{"formula": "KLaHf2O6", "sg": "Imm2", "xc": "DFT (PBE)", "lattice constant a [Å]": 5.866, "lattice constant b [Å]": 8.182, "lattice constant c [Å]": 5.830, "density [g/cm³]": 7.488, "mean distance to the nearest neighbour [Å]": 2.172, "shortest distance between two atoms [Å]": 2.063}
{"formula": "BiSeTeTl", "sg": "#160", "xc": "DFT (PBEsol)", "lattice constant a [Å]": 4.369, "lattice constant c [Å]": 22.68, "density [g/cm³]": 8.240, "mean distance to the nearest neighbour [Å]": 3.057, "shortest distance between two atoms [Å]": 2.994}
{"formula": "Al2CuNi", "sg": "#10", "xc": "DFT (PBEsol)", "lattice constant a [Å]": 4.276, "lattice constant b [Å]": 2.720, "lattice constant c [Å]": 4.671}
{"formula": "orthorhombic PtSi", "sg": "Pnma", "xc": "DFT (PBEsol)", "lattice constant a [Å]": 5.559, "lattice constant b [Å]": 3.624, "lattice constant c [Å]": 5.910, "expt.": "a = 5.577 Å (diffraction, on the paper's own axes)"}
{"formula": "CCr4Mo4N7", "sg": "#156", "case": "Cu atom occupying a Cr lattice site (site 3 of 4), dopant: Cu, 25%", "xc": "DFT (PBE)", "remark": "doubtful", "lattice constant a [Å]": 2.810, "lattice constant c [Å]": 21.91, "mean distance from the doped site to its 6 nearest neighbours [Å]": 2.303, "change in volume per atom [%]": 2.809}
{"formula": "EuTe", "sg": "#225", "xc": "DFT (PBEsol)", "lattice constant a [Å]": 6.373, "density [g/cm³]": 7.174, "mean distance to the nearest neighbour [Å]": 3.187, "shortest distance between two atoms [Å]": 3.187, "expt.": "a = 6.598 Å, density = 6.48 g/cm³"}
{"formula": "Sn2GeSiO8", "sg": "Cmmm", "case": "Sb substituting for Sn, 1 in 4", "xc": "DFT (PBE)", "lattice constant a [Å]": 6.480, "lattice constant b [Å]": 6.582, "lattice constant c [Å]": 6.111, "mean distance from the doped site to its 6 nearest neighbours [Å]": 2.076, "change in volume per atom [%]": 1.752}
{"formula": "Al3InN4", "sg": "#221", "case": "Ti atom occupying an In lattice site, 1 of 4 replaced", "xc": "DFT (PBE)", "lattice constant a [Å]": 4.254, "mean distance from the doped site to its 6 nearest neighbours [Å]": 2.065, "change in volume per atom [%]": -2.127}
{"formula": "aurostibite (AuSb2)", "case": "Pb atom occupying a Sb lattice site, 1 of 16 replaced", "xc": "r2SCAN meta-GGA", "lattice constant a [Å]": 6.741, "mean distance from the doped site to its 4 nearest neighbours [Å]": 2.901, "change in volume per atom [%]": 0.447}
{"formula": "double perovskite Ba2MgO6W", "sg": "#225", "xc": "DFT (PBE)", "lattice constant a [Å]": 8.175, "expt.": "a = 8.112 Å (single crystal, 300 K, single-crystal X-ray diffraction)"}
{"formula": "AlVC2", "sg": "P63mc", "case": "N substituting for C (next to 1 Al and 3 V), 6.25% N", "xc": "DFT (PBEsol)", "lattice constant a [Å]": 3.297, "lattice constant c [Å]": 9.761, "mean distance from the doped site to its 4 nearest neighbours [Å]": 1.956, "change in volume per atom [%]": -0.751}
{"formula": "ZrSiS", "sg": "P4/nmm", "xc": "DFT-LDA", "lattice constant a [Å]": 3.492, "lattice constant c [Å]": 7.981, "density [g/cm³]": 5.167, "mean distance to the nearest neighbour [Å]": 2.567, "shortest distance between two atoms [Å]": 2.469, "expt.": "a = 3.544, c = 8.055 Å (tetragonal layered, powder XRD), density = 4.91 g/cm³ (tetragonal, directly measured density)"}